Computed values

Compound; Space group; Case; Method; Remark; Result; measured
(0001) Fe3Ni2 surface; R-3m, rhombohedral; 8.2 Å thick film; DFT-LDA; doubtful: it includes the strain energy of another functional's geometry; specific surface energy 3.13 J/m²; -
ordered Hf0.5Ti0.5SiC2; P3m1, trigonal; -; rev-vdW-DF2; doubtful: it includes the strain energy of another functional's geometry; E_f -0.11 eV atom⁻¹; -
scandium (Sc); Fm-3m, cubic; -; PET-OMat-S (machine-learned potential); -; "longitudinal sound velocity vl (polycrystalline) 5.023 km s⁻¹; aggregate shear-wave velocity VS 2.600 km s⁻¹; Debye temperature (elastic) 297.7 K"; Sc (P63/mmc): longitudinal speed of sound = 5.57 km/s (polycrystal, transducer transit time), transverse speed of sound = 3.07 km/s (polycrystal, transducer transit time), Debye temperature = 344 K (calorimetric, about 99.8% purity, specimen I, low-temperature calorimetry)
ordered W0.5Mo0.5GeSi; Cmmm, orthorhombic; Sb_{Ge} center, substituted fraction x = 1/12; SevenNet-0 (machine-learned potential); -; substitutional energy 1.09 eV; -
Au2CdGe2Na; Imm2, orthorhombic; -; GGA-PBEsol; without LO-TO splitting; top zone-centre optical mode 221 cm-1; -
ordered Cd0.4Hg0.2Zn0.4S; R3m, rhombohedral; Cu_{Zn} center (site 2 of 2), substituted fraction x = 1/8; r²SCAN; -; "total spin magnetic moment of the cell 0.989 Bohr magnetons; largest atomic spin magnetic moment 0.384 Bohr magnetons"; -
potassium aluminum tetrafluoride (KAlF4); -; (100) slab, slab thickness of about 7 Å, surface indexed in the ordered cell; GGA-PBE; -; ionization potential 9.07 eV; -
germanium (Ge); P-3m1, trigonal; Sn_{Ge} center, substituted fraction x = 1/36; DFT-LDA; doubtful: it includes the strain energy of another functional's geometry; substitutional energy 0.25 eV; -
(100) Hg3In surface; Pmmn, orthorhombic; 11.4 Å thick film; GGA-PBEsol; doubtful: it includes the strain energy of another functional's geometry; specific surface energy 0.34 J/m²; -
1T-hafnium disulphide; P-3m1, trigonal; two-dimensional structure, 3-layer slab; PBE+D3(BJ); -; calculated band gap 1.09 eV; bulk HfS2 (1T octahedral layered, P-3m1): band gap = 1.96 eV
ordered Hf0.5Zr0.5S0.5Se1.5; C2/m, monoclinic; -; r2SCAN+D3(BJ); -; E_f -1.65 eV atom⁻¹; -
copper(II) oxide (CuO); -; (101) slab, thickness ≈ 8 Å, Se substituted for the outermost O; GGA-PBEsol; -; "mean density of states in a window of roughly ±0.2 eV centred on EF 0.453 states/eV per atom; spin polarization near EF 8.03 %; largest atomic spin magnetic moment 0.296 Bohr magnetons"; -
Co3NiSi8; Pm-3m, cubic; Si_{Co}^× center, periodic cell with 24 atoms; DFT-LDA; -; mean density of states in a window of roughly ±0.4 eV centred on EF 0.239 states/eV per atom; -
ordered GaAlSi0.75Ge0.25O5; P1, triclinic; -; GGA-PBE; -; electron effective mass 0.40 m_0; -
HfMoN2O2; C2/m; (001) surface, 13.0 Å film; GGA-PBEsol; -; specific surface energy 0.64 J/m²; -
(11-20) AlBNSb surface; P3m1, trigonal; 3.4 Å thick film; r²SCAN; -; conduction band minimum below the vacuum level 3.01 eV; -
zinc silicon nitride (ZnSiN2); P3m1, trigonal; (11-20) facet, 9.1 Å thick film; PET-MAD-S 1.6+D3(BJ) (machine-learned potential); -; specific surface energy 1.43 J/m²; -
(11-20) ordered Ga0.5Al1.5O3 surface; R-3, rhombohedral; 9.7 Å thick film; GGA-PBEsol; -; conduction band minimum below the vacuum level 4.30 eV; -
(11-20) ordered Cd0.5Hg0.5Se0.5Te0.5 surface; P3m1, trigonal; 4.5 Å thick film; GGA-PBE; -; ionization potential 5.50 eV; -
ordered Nb0.5Ta0.5Si; Amm2, orthorhombic; -; GGA-PBE; -; "a-axis length 7.993 Å; lattice parameter b 3.260 Å; c-axis length 4.935 Å; crystal density 8.522 g/cm3; average nearest-neighbor distance 2.663 Å; separation of the closest pair of atoms 2.660 Å"; -
B4IrMn; Pmm2, orthorhombic; -; GGA-PBE; -; "mean density of states in a window of roughly ±0.2 eV centred on EF 0.313 states/eV per atom; G_Hill 151.0 GPa; Young's modulus (Voigt–Reuss–Hill average) 385.3 GPa; νH 0.275; longitudinal sound velocity vl (polycrystalline) 7.234 km s⁻¹; aggregate shear-wave velocity VS 4.028 km s⁻¹"; -
Hg3Zn2CdS3Se3; P31m; neutral S-on-Se antisite, 36-atom cell; r²SCAN; -; "calculated largest energy gap near the Fermi level 0.541 eV; calculated HOMO-LUMO gap 0.541 eV"; -
PtAu; R-3m; neutral Pt vacancy, 32-atom cell; GGA-PBEsol; -; mean density of states in a window of roughly ±0.4 eV centred on EF 0.669 states/eV per atom; -
ZnSnAs2; P3m1; neutral Zn interstitial, 36-atom cell; DFT-LDA; -; "total spin magnetic moment of the cell 0.000 Bohr magnetons; largest atomic spin magnetic moment 0.000 Bohr magnetons"; -